[PET-OMat-S (machine-learned potential)] Ta2AlC [R3m]: G_H = 111.4 GPa, VRH Young's modulus = 279.2 GPa, elastic stiffness constant C11 = 332.8 GPa, elastic stiffness constant C12 = 106.9 GPa, elastic stiffness constant C13 = 128.8 GPa, elastic stiffness constant C33 = 300.5 GPa [measured: Ta2AlC (211 MAX phase, P63/mmc): shear modulus 121 GPa; Ta2AlC (P63/mmc): Young's modulus 292 GPa (polycrystal, experiment)]
[SevenNet-l3i5 (machine-learned potential)] F6 Sn1 Sr1 [P312]: G_H = 12.42 GPa, VRH Young's modulus = 31.90 GPa, elastic stiffness constant C11 = 30.06 GPa, elastic stiffness constant C12 = 15.44 GPa, elastic stiffness constant C13 = 23.25 GPa, elastic stiffness constant C33 = 54.67 GPa
[PET-OMat-S (machine-learned potential)] In1 Li1 P1 [P-3m1]: G_H = 30.78 GPa, VRH Young's modulus = 75.50 GPa, elastic stiffness constant C11 = 90.75 GPa, elastic stiffness constant C12 = 20.69 GPa, elastic stiffness constant C13 = 23.68 GPa, elastic stiffness constant C33 = 96.46 GPa
[PBEsol] Ga1 O4 V1 [I-4]: G_H = 8.00 GPa, VRH Young's modulus = 18.44 GPa, elastic stiffness constant C11 = 31.29 GPa, elastic stiffness constant C12 = -15.94 GPa, elastic stiffness constant C13 = 5.89 GPa
[SevenNet-l3i5 (machine-learned potential)] Al1 Hf2 Rh6 Sc3 [Immm] (remark: doubtful: it relaxed to a cell whose proportions differ from the given one's by over 8%): G_H = 25.80 GPa, VRH Young's modulus = 73.49 GPa, highest zone-center phonon frequency of the computed cell = 248.5 cm-1, formation energy referenced to the Fm-3m phases of ScHfRh2 and ScAlRh2 = 18.93 meV/atom, VRH Poisson's ratio = 0.424, longitudinal wave velocity of the polycrystalline aggregate = 4.546 km/s
[PET-OMat-S (machine-learned potential)] Bi1 In2 Ni4 Sb1 Ti4 [I-4]: G_H = 59.03 GPa, VRH Young's modulus = 151.0 GPa, highest zone-center phonon frequency of the computed cell = 253.2 cm-1, formation energy referenced to the I-42d phases of Ti2Ni2InSb and Ti2Ni2InBi = 0.872 meV/atom, VRH Poisson's ratio = 0.279, longitudinal wave velocity of the polycrystalline aggregate = 5.016 km/s
[MACE-MPA-0 (machine-learned potential)] Ir1 Pd7 [Fm-3m]: G_H = 64.00 GPa, VRH Young's modulus = 171.0 GPa, elastic stiffness constant C11 = 218.9 GPa, elastic stiffness constant C12 = 150.7 GPa, elastic stiffness constant C44 = 97.45 GPa, VRH Poisson's ratio = 0.336
[PBEsol] ordered Mg0.75Hg0.25O [Cmmm]: G_H = 57.15 GPa, VRH Young's modulus = 151.9 GPa, VRH Poisson's ratio = 0.329, longitudinal wave velocity of the polycrystalline aggregate = 5.875 km/s, transverse sound velocity v_t of the polycrystalline aggregate = 2.966 km/s
[r2SCAN] MgS [P63mc], started as P63mc: G_H = 21.37 GPa, VRH Young's modulus = 57.40 GPa, structural energy difference relative to the P42/mnm form = -22.50 meV/atom, VRH Poisson's ratio = 0.343, longitudinal wave velocity of the polycrystalline aggregate = 6.572 km/s
[PET-OMAD-S (machine-learned potential)] Sc2BiAs [R-3m]: G_H = 38.44 GPa, VRH Young's modulus = 98.21 GPa, elastic stiffness constant C11 = 117.5 GPa, elastic stiffness constant C12 = 41.58 GPa, elastic stiffness constant C13 = 58.59 GPa, elastic stiffness constant C33 = 110.2 GPa
[PET-OMat-S (machine-learned potential)] C1 Nb1 Sn1 Ti1 [P-3m1]: G_H = 89.01 GPa, VRH Young's modulus = 220.8 GPa, elastic stiffness constant C11 = 256.8 GPa, elastic stiffness constant C12 = 88.28 GPa, elastic stiffness constant C13 = 79.35 GPa, elastic stiffness constant C33 = 268.1 GPa
[PET-OMAD-S (machine-learned potential)] GaAs [P63/mmc]: G_H = 11.48 GPa, VRH Young's modulus = 32.79 GPa, elastic stiffness constant C11 = 86.65 GPa, elastic stiffness constant C12 = 64.83 GPa, elastic stiffness constant C13 = 68.82 GPa, elastic stiffness constant C33 = 114.7 GPa [measured: GaAs (F-43m): shear modulus 47 GPa (polycrystal, 298 K), Young's modulus 116 GPa]